First-principles data

PBE predicts that zirconium(IV) silicate (space group P-42_1m) has a density of 4.859 g/cm³, a mean distance to the nearest neighbour of 1.846 Å, a lattice constant a of 4.550 Å, a lattice constant c of 6.052 Å and a mean distance from the Zr site to its 6 nearest neighbours of 2.093 Å. Measurements on ZrSiO4 (zircon, I41/amd) find a density of 4.669 g/cm³ (298 K, X-ray diffraction).

PBEsol predicts that PtSiTi (space group Pnma) (biaxially strained by +3% in the (001) plane) has a lattice constant a of 6.491 Å, a lattice constant b of 3.893 Å, a lattice constant c of 7.179 Å, a density of 9.923 g/cm³, a mean distance to the nearest neighbour of 2.466 Å and a shortest distance from Ti to its first shell of neighbours of 2.627 Å. As measured, PtSiTi (Pnma) has a = 6.335, b = 3.801, c = 7.336 Å (powder XRD, on the paper's own axes).

AM05 predicts that TlGaSeTe (space group P4/mbm) (remark: doubtful: it includes the strain energy of another functional's geometry) has an energy relative to the Fmmm order of -3.017 meV/atom.

r2SCAN gives titanium(IV) oxide (space group P3_221) (uniaxial [1-100] strain of -1.6%) an energy relative to the unstrained cell of 0.881 meV/atom and a uniaxial stress, positive in tension of -0.768 GPa.

PBE predicts that tetragonal magnesium difluoride (biaxially strained by -2.4% in the (001) plane) has a theoretical band gap of 7.22 eV. Measurements on unstrained MgF2 (P42/mnm) find a band gap of 12.2 eV.

PBE gives HfO6Pb2Ti (space group I4/m) (uniaxial [100] strain of -1.5%) a theoretical smallest direct gap of 2.331 eV.

r²SCAN+rVV10 predicts that Pb4SnSe4Te (space group R3m) has a theoretical smallest direct gap of 0.494 eV. When Pb4SnSe4Te (alloy, Fm-3m) is measured, the band gap is 0.14 eV (300 K, handbook value).

PBE gives CuNi4Y (space group Cmmm) a theoretical band gap of 0.00 eV.

r²SCAN+D3(BJ) gives GeO4Ti (space group Cmmm) (fixed HfGeO4 cell) a theoretical smallest direct gap of 1.380 eV.

r2SCAN predicts that CaPbZrHfO6 (space group I-4) has a theoretical band gap of 3.87 eV.

PBEsol gives FeH6Sr2 (space group Fm-3m) a volume of 11.0 Å³/atom.

r2SCAN gives B2CrFe4Si (space group I4/mcm) (pressure: 10 GPa) a density of states within about 0.4 eV of the Fermi level of 0.622 states/eV per atom, a spin polarisation near the Fermi level of -10.42 % and a largest spin moment on one atom of 1.894 μB.